DFT results

* N6 Ta1 Y5 (C2/m): r2SCAN meta-GGA shear modulus 142 GPa, Young's modulus (Y) 343 GPa
* ordered MoTe1.5Se0.5 (P63/mmc): r2SCAN+rVV10 shear modulus 29 GPa, Young's modulus (Y) 71 GPa
* ordered Ge0.125Si0.875 (P63mc): r2SCAN meta-GGA V/N 20.4 Å3/atom
* CuRh2Te4 (C2/m): DFT (PBEsol) density 8.58 g/cc, decomposition energy (negative if stable) 53 meV atom⁻¹, Fermi-level density of states 0.32 per eV per atom
* orthorhombic antiperovskite Sr3SiO: r2SCAN meta-GGA V/N 25.7 Å3/atom; vs experiment: volume = 25.54 Å³/atom (diffraction)
* MoTeSe (P63mc): HSE06 hybrid DFT computed band gap Eg 1.15 eV
* Ga1 N2 Ta1 (P63/mmc): r2SCAN meta-GGA computed Eg^dir 0.88 eV
* Ni3CoTe8 (P2/m): r2SCAN meta-GGA compression modulus 55 GPa
* Ca1 Gd1 Tl2 (P4/mmm): r2SCAN meta-GGA density 8.94 g/cc, decomposition energy (negative if stable) 17 meV atom⁻¹, cohesive energy (E_coh) 3.06 eV atom⁻¹, Fermi-level density of states 0.54 per eV per atom
* Cu3HfTa3O12 (P2/c): r2SCAN meta-GGA V/N 11.5 Å3/atom
* ZnCoSe2 (I-42d): r2SCAN+rVV10 shear modulus 28 GPa, Young's modulus (Y) 74 GPa
* As1 Cu1 Ge1 Se1 (R3m): r2SCAN meta-GGA shear modulus 32 GPa, Young's modulus (Y) 82 GPa
* (110)-oriented Co5 Ge1 Pt4 surface (P4/m): r2SCAN meta-GGA surface energy γ 1.91 J m⁻²
* Co2 Li2 Na1 Sc4 W5 (P4/mmm): r2SCAN meta-GGA (remark: the magnetic order is undecided) maximum local moment m_max 1.25 μB, magnetization 0.02 T, unsigned degree of spin polarisation at EF 0.00 %
* (10-14)-oriented Mg1 S2 Sr1 surface (R-3m): r2SCAN+rVV10 surface energy γ 0.53 J m⁻²
* Mn1 Pt4 (C2/m): r2SCAN meta-GGA maximum local moment m_max 4.21 μB, magnetization 0.36 T, unsigned degree of spin polarisation at EF 11 %, FM stabilisation energy against the most favourable competing order -23 meV per magnetic atom